Calculated properties

| Crystal | Symmetry | Case | experiment | Theory | Remark | Result |
|---|---|---|---|---|---|---|
| Sn4Cd4S4Te3Se | Fmm2 | - | - | MACE-MPA-0 (machine-learned potential) | - | formation energy -0.38 eV atom⁻¹ |
| Li2TeF6 | P-31m | (10-11) surface, 9.6 Å film | - | TASK | - | ionization potential (IP) 7.16 eV |
| PdCo3SiGe3 | Cm | substitutional platinum impurity at the palladium site (Pt_Pd), 1 in 4 | - | TM | doubtful: it includes the strain energy of another functional's geometry | substitutional energy -0.09 eV |
| AgHg2AlS4 | I-42m | (100) slab, 14.4 Å film | - | HSE06 | - | average nearest-neighbor distance ⟨dNN⟩ 2.338 Å; slab thickness between the outermost nuclei 14.72 Å; minimum distance between any two atoms 2.220 Å |
| In2AlAsSb2 | I-4m2 | neutral indium interstitial (In_i), 30-atom cell | - | HSE06 | - | calculated widest DOS gap near the Fermi level EF 0.518 eV; calculated E_gap (HOMO-LUMO) 0.000 eV |
| V2TiMoO8 | Immm | (001) slab, 9.8 Å film | - | HSE06 | - | ionization potential (IP) 5.46 eV |
| Hf4SnGe | P4/mcc | - | - | r2SCAN | - | average DOS within approximately ±0.4 eV of the Fermi level 0.410 states/eV per atom |
| ScIn2GaN4 | Cm | (010) surface, 8.0 Å film | - | MACE-MPA-0 (machine-learned potential) | - | surface energy 1.46 J m⁻² |
| orthorhombic perovskite cadmium metastannate | - | (100) slab, 11.2 Å film | - | r2SCAN | - | ionization potential (IP) 6.65 eV |
| FrCrSe2 | R3m | substitutional phosphorus impurity at the selenium site (P_Se) (site 1 of 2), 1 in 14 | - | r2SCAN | - | total spin moment per cell 20 Bohr magnetons; max. atomic spin moment ms 3.243 Bohr magnetons |
| Ni3Cu7 | C2/m | (110) slab, 10.2 Å film | - | LDA | - | average DOS within approximately ±0.2 eV of the Fermi level 0.752 states/eV per atom |
| VNbCSn | P-6m2 | (11-20) slab, 7.9 Å film | - | r2SCAN | - | average nearest-neighbor distance ⟨dNN⟩ 2.242 Å; slab thickness between the outermost nuclei 7.045 Å; minimum distance between any two atoms 1.946 Å |
| Ni3P | - | (001) film, about 10 Å thick, with Pt for the outermost Ni | - | HSE06 | - | calculated bandgap energy 0.00 eV |
| La2SnSe5 | Pbam | - | - | r²SCAN+SOC | doubtful: it includes the strain energy of another functional's geometry | formation energy -1.64 eV atom⁻¹ |
| SrNi2Ge2 | Fmmm | - | - | HSE06 | - | average DOS within approximately ±0.4 eV of the Fermi level 0.442 states/eV per atom |
| PdAu2Sn4 | C2/m | - | - | r2SCAN | - | unit-cell parameter a 7.704 Å; b-axis lattice constant 4.445 Å; lattice parameter c 9.768 Å; density 10.04 g cm⁻³; average nearest-neighbor distance ⟨dNN⟩ 2.767 Å; average nearest-neighbor distance around Pd (CN = 8) 2.799 Å |
| MnGeTe3 | R-3 | - | - | LDA | - | average DOS within approximately ±0.2 eV of the Fermi level 0.537 states/eV per atom; spin polarisation near the Fermi level 40.44 %; max. atomic spin moment ms 3.506 Bohr magnetons |
| scheelite-type lutetium orthophosphate | - | (001) slab, 5.5 Å film | bulk LuPO4 (I41/amd): optical gap = 8.6 eV (host exciton creation energy) | HISS | - | calculated bandgap energy 7.37 eV |
| YPd2Zn4 | P4_2/mnm | (100) slab, 11.0 Å film | - | optB88-vdW | - | average DOS within approximately ±0.2 eV of the Fermi level 0.484 states/eV per atom |
| BaCa2Mg2In2 | R-3m | - | - | AM05 | - | average DOS within approximately ±0.2 eV of the Fermi level 0.492 states/eV per atom |
| La5Sn3Cl | P63/mcm | neutral N interstitial, 36-atom cell | - | HISS | doubtful: the average over energy may be far from the value at the Fermi level itself, and can even change the other way | average DOS within approximately ±0.4 eV of the Fermi level 0.539 states/eV per atom |
| Sr6AsPSb2 | Pmm2 | - | - | HLE17 | - | average electron effective mass 0.62 m₀ |
| InAl3GaP3As2 | Cm | - | - | PET-MAD-S 1.6 (machine-learned potential) | - | polycrystalline shear modulus in the Voigt-Reuss-Hill approximation 40.41 GPa; VRH Young's modulus 101.8 GPa; highest Γ-point phonon frequency of the simulation cell 430.7 cm^-1; mixing energy relative to InAl4P3As2 and InGa4P3As2 in the Imm2 structure 3.091 meV/atom; Poisson's ratio from the Hill-averaged bulk and shear moduli 0.260; HV (empirical estimate) 6.102 GPa |
| InAl2As3 | Cc | - | - | PET-OMat-S (machine-learned potential) | without LO-TO splitting | top zone-centre optical mode 344 cm^-1 |